Computed values

Sb6S4Te5 (Cm, no. 8) / r²SCAN+rVV10+SOC (remark: doubtful: the gap is so narrow that the bands may be inverted) / conduction-band effective mass: 0.18 m_0
MnSnSe4 (C2/m) / optB86b-vdW / net magnetization: 0.5 μB/atom
ordered ZrBr1.5Cl1.5 (P-62m, no. 189), Te substitutional on Br (Te_Br), 1 in every 9 substituted / r²SCAN+D3(BJ) / lattice parameter along the a axis: 6.716 Å / lattice parameter c: 6.159 Å / avg. dopant–NN distance (2 neighbors): 2.763 Å / ΔV_atom/V_atom: 2.419 %
AuCu3 (I4/mmm, no. 139), (100) face, 3.7 Å thick / PBEsol / DOS within ~0.2 eV of E_F: 0.347 states/eV per atom
CrPdP, (10-10) thin film, ~11 Å thick / r2SCAN / workfunction: 4.4 eV
Au2Ag2In (R3m, no. 160), neutral Ag-site vacancy (V_Ag) (next to 9 Ag and 3 In), relative to the pure elements, supercell of 35 atoms / r²SCAN+D3(BJ)-ATM / defect formation energy: 0.7 eV
L12 Fe3Pt (Pm-3m), Sb substituting for Pt, 1 in 8 / PET-OMat-S (machine-learned potential) / substitution energy E_sub: 1.0 eV
Pd9CuBi2 (P4/mmm, no. 123), Sb substitutional on Bi (Sb_Bi), 1 in every 4 substituted / HSE06 / DOS within ~0.4 eV of E_F: 0.429 states/eV per atom
Mg2Au4AgAl (R-3m), (11-20) surface, 4.5 Å film / r2SCAN / surface energy γ: 0.9 J/m2
Hf3ZrNb2N6 (P-6m2, no. 187), neutral N-site vacancy (V_N) (next to 3 Hf and 3 Nb), relative to the pure elements, supercell of 48 atoms / PBEsol / defect formation energy: 3.1 eV
antiperovskite Ca3SnO (Pm-3m, no. 221) / MACE-MPA-0 (machine-learned potential) / volume: 23 Å³/atom [measured: volume = 22.59 Å³/atom (diffraction)]
FrNbOBr4 (C2) / HSE06 (remark: doubtful: it relaxed to a cell whose proportions differ from the given one's by over 8%) / calculated widest DOS gap near the Fermi level E_F: 2.975 eV / calculated energy gap between occupied and unoccupied states: 2.975 eV
Ga5PAs3Sb (Imm2, no. 44) / HSE03 / calculated minimum direct band gap: 0.951 eV
NaLaTi2O6 (Pmn21, no. 31), neutral O-site vacancy (V_O) (site 2 of 4), cell size N_atoms = 40 / HSE06 (remark: doubtful) / total magnetization of the cell: 2 μ_B
MoAl5 (P6322, no. 182), In substitutional on Mo (In_Mo), 1 in every 8 substituted / SG4 / DOS within ~0.4 eV of E_F: 0.293 states/eV per atom
Sc6Sb3AsSe2 (C2/m, no. 12), (010) face, 11.8 Å thick / vdW-DF-cx / DOS within ~0.2 eV of E_F: 0.522 states/eV per atom
L12 VPt3, (311) face, 5.8 Å thick / r2SCAN / net magnetization: 0.4 μB/atom
ZrInTe (I4/mmm) / MACE-MPA-0 (machine-learned potential) / bulk modulus B_0: 80 GPa
TaCo2 (Fd-3m) / PBEsol / DOS within ~0.4 eV of E_F: 1.399 states/eV per atom / near-E_F spin polarization: -9.94 % / largest on-site spin moment: 0.292 μ_B
Ca3Ag3Ga (P-1, no. 2), Hg substitutional on Ga (Hg_Ga), 1 in every 4 substituted / r2SCAN / DOS within ~0.4 eV of E_F: 0.543 states/eV per atom
TaPd (P4/nmm), (110) surface, 9.3 Å film / EAM (force field) / surface energy γ: 1.7 J/m2
La2SbSe (R-3m, no. 166) / PBEsol / volume: 30 Å³/atom
ordered Rb0.5K2.5P (P3m1, no. 156), (11-20) face, 8.5 Å thick / r2SCAN / IP: 2.1 eV
Pt5In (C2/m, no. 12), (100) face, 9.2 Å thick / PBEsol / surface energy γ: 1.6 J/m2